Computed values

Compound & Space group & Case & Theory & Remark & Result & measured \\
\hline
alpha-cristobalite silicon(IV) oxide & - & neutral O vacancy, supercell size: 24 atoms & HSE06@PBE & - & computed widest DOS gap near the Fermi level E_F 7.019 eV; computed electronic gap between occupied and empty levels 7.019 eV & undoped SiO2 (α-quartz, P3121): band gap 8.9 eV \\
Zn2MgO3 & P3m1 & Cu substitutional on Zn (site 1 of 4), 1 out of 12 & GGA-PBE & - & computed widest DOS gap near the Fermi level E_F 0.586 eV; computed electronic gap between occupied and empty levels 0.000 eV & Zn2MgO3 (alloy, P63mc): band gap 3.99 eV (film, optical transmission) \\
Ga3P2As & P3m1 & neutral P antisite on the Ga site (next to 3 As and 1 P), supercell size: 24 atoms & revPBE & - & computed widest DOS gap near the Fermi level E_F 0.209 eV; computed electronic gap between occupied and empty levels 0.000 eV & - \\
YInN2 & Cmmm & C substituting for N (site 3 of 4), 6.25% C & r²SCAN & - & computed widest DOS gap near the Fermi level E_F 0.805 eV; computed electronic gap between occupied and empty levels 0.227 eV & - \\
Cs2PdCl4 (caesium tetrachloropalladate(II)) & P4/mmm & neutral Cl vacancy, supercell size: 28 atoms & PBE0@PBE & doubtful & computed widest DOS gap near the Fermi level E_F 2.749 eV & - \\
ordered Al0.5In1.5O3 & R3 & - & GGA-PBE & - & computed widest DOS gap near the Fermi level E_F 1.566 eV; computed electronic gap between occupied and empty levels 1.566 eV & - \\
BaSr2Hf3O9 & P4/mmm & - & RPBE & - & computed widest DOS gap near the Fermi level E_F 3.931 eV; computed electronic gap between occupied and empty levels 3.931 eV & - \\
Na4SnO4 (sodium orthostannate) & P-1 & neutral Sn vacancy, supercell size: 36 atoms & GGA-PBEsol & - & computed widest DOS gap near the Fermi level E_F 1.252 eV; computed electronic gap between occupied and empty levels 0.066 eV & - \\
Cd2SeSO8 & Pm & - & PBE0 & - & computed widest DOS gap near the Fermi level E_F 4.813 eV; computed electronic gap between occupied and empty levels 4.813 eV & - \\
WSe2 (tungsten(IV) selenide) & - & neutral W antisite on the Se site in a sheet, supercell size: 36 atoms & HSE & doubtful & computed widest DOS gap near the Fermi level E_F 0.692 eV; M_tot per cell 2 μ_B & - \\
InOBr (indium oxide bromide) & Pmmn & - & r2SCAN+rVV10 & - & computed widest DOS gap near the Fermi level E_F 2.594 eV; computed electronic gap between occupied and empty levels 2.594 eV & - \\
1T-stannic selenide & P-3m1 & I substitutional on Se, 1 out of 18 & PBE+D3(BJ) & - & computed widest DOS gap near the Fermi level E_F 0.236 eV; computed electronic gap between occupied and empty levels 0.000 eV & undoped SnSe2 (trigonal, P-3m1): band gap 0.97 eV (indirect) \\
BC2N & Pmm2 & - & optB88-vdW & - & computed widest DOS gap near the Fermi level E_F 1.907 eV; computed electronic gap between occupied and empty levels 1.907 eV & BC2N (phase not stated): band gap 2.0 eV \\
ordered In0.5Ga1.5O3 & R3 & Sc substitutional on In, 1 out of 4 & GGA-PBEsol & - & computed widest DOS gap near the Fermi level E_F 2.393 eV; computed electronic gap between occupied and empty levels 2.393 eV & In0.5Ga1.5O3 (alloy): band gap 4.55 eV (film) \\
ordered Sn0.5Si0.5C & P3m1 & neutral Si vacancy, supercell size: 36 atoms & optB88-vdW & - & computed widest DOS gap near the Fermi level E_F 1.933 eV; computed electronic gap between occupied and empty levels 0.000 eV & - \\
Mg3SSeTe & Imm2 & As substitutional on S, 1 out of 5 & GGA-PBEsol & - & computed widest DOS gap near the Fermi level E_F 1.473 eV; computed electronic gap between occupied and empty levels 0.261 eV & - \\
Cd2HgZnSe4 & P1 & Cu substituting for Hg, 1 in 4 & HSE & - & computed widest DOS gap near the Fermi level E_F 0.806 eV; computed electronic gap between occupied and empty levels 0.000 eV; M_tot per cell 0.998 μ_B; largest atomic spin magnetic moment 0.188 μ_B & - \\
ordered WS1.5Se0.5 & P3m1 & P substitutional on S (site 3 of 3), 1 out of 12 & GFN1-xTB (tight binding) & - & computed widest DOS gap near the Fermi level E_F 0.887 eV; computed electronic gap between occupied and empty levels 0.000 eV & - \\
Mo2SSe3 & P3m1 & - & LDA & - & computed widest DOS gap near the Fermi level E_F 0.607 eV; computed electronic gap between occupied and empty levels 0.607 eV & - \\
PbCa3F8 & Pm-3m & Cl substitutional on F, 1 out of 16 & HSE06@PBE & - & computed widest DOS gap near the Fermi level E_F 6.293 eV; computed electronic gap between occupied and empty levels 6.293 eV & - \\
Sn2S3Se & P2/m & - & B3LYP & - & computed widest DOS gap near the Fermi level E_F 1.941 eV; computed electronic gap between occupied and empty levels 1.941 eV & - \\
cotunnite-type CaH2 & Pnma & - & HSEsol & - & computed widest DOS gap near the Fermi level E_F 3.972 eV; computed electronic gap between occupied and empty levels 3.972 eV & - \\
cubic strontium zirconium trioxide & - & - & GGA-PBE & - & computed widest DOS gap near the Fermi level E_F 3.332 eV; computed electronic gap between occupied and empty levels 3.332 eV & - \\
ordered AlTe0.5Se0.5 & - & 2D form & HSE06@PBE & - & computed widest DOS gap near the Fermi level E_F 2.443 eV; computed electronic gap between occupied and empty levels 2.443 eV & - \\
BiAg2O3 & Pc & neutral Bi vacancy (site 2 of 2), supercell size: 24 atoms & HSE & - & computed widest DOS gap near the Fermi level E_F 1.518 eV; computed electronic gap between occupied and empty levels 0.227 eV; M_tot per cell 1 μ_B; largest atomic spin magnetic moment 0.237 μ_B & undoped BiAg2O3 (orthorhombic Pnn2): band gap 1.25 eV (ceramic, spectroscopic ellipsometry) \\
BiSbSe2Te & - & I substitutional on Te in a sheet, 1 out of 7 & GGA-PBEsol & - & computed widest DOS gap near the Fermi level E_F 0.786 eV; computed electronic gap between occupied and empty levels 0.000 eV & - \\
ordered Ge0.5Si2.5N4 & Pm & neutral Si vacancy (site 1 of 5), supercell size: 28 atoms & GGA-PBEsol & doubtful: the moment doesn't fit the electron count, so bands are partly filled on this k-mesh & computed widest DOS gap near the Fermi level E_F 3.260 eV; computed electronic gap between occupied and empty levels 0.000 eV & - \\
2H-WSSe & - & - & r2SCAN+rVV10 & - & computed widest DOS gap near the Fermi level E_F 1.036 eV; computed electronic gap between occupied and empty levels 1.036 eV & WSSe (P3m1): optical gap 1.89 eV (film, 1 layer, 4 K, reflectance contrast and photoluminescence) \\
WS2 (tungsten(IV) sulfide) & P63/mmc & Bi substitutional on S, 1 out of 16 & GGA-PBEsol & doubtful: the moment doesn't fit the electron count, so bands are partly filled on this k-mesh & computed widest DOS gap near the Fermi level E_F 0.598 eV; computed electronic gap between occupied and empty levels 0.000 eV & WS2 (P63/mmc): band gap 1.3 eV (single crystal, p-type) \\
Sn3SiO8 & Cmmm & neutral O vacancy (next to 1 Si), 24-atom cell & PBE0@PBE & - & computed widest DOS gap near the Fermi level E_F 3.667 eV; computed electronic gap between occupied and empty levels 3.667 eV & - \\
BiTiLa2O6 & R3 & Zr substitutional on Ti, 1 out of 4 & HSEsol & - & computed widest DOS gap near the Fermi level E_F 1.693 eV; computed electronic gap between occupied and empty levels 1.461 eV; M_tot per cell 4 μ_B; largest atomic spin magnetic moment 0.117 μ_B & - \\
GeO2 (germanium(IV) oxide) & C2 & Sb substitutional on Ge (site 2 of 3), 1 out of 8 & PW91 & - & computed widest DOS gap near the Fermi level E_F 1.374 eV; computed electronic gap between occupied and empty levels 0.439 eV & undoped GeO2 (rutile, P42/mnm): optical gap 5.35 eV (direct-allowed transition) \\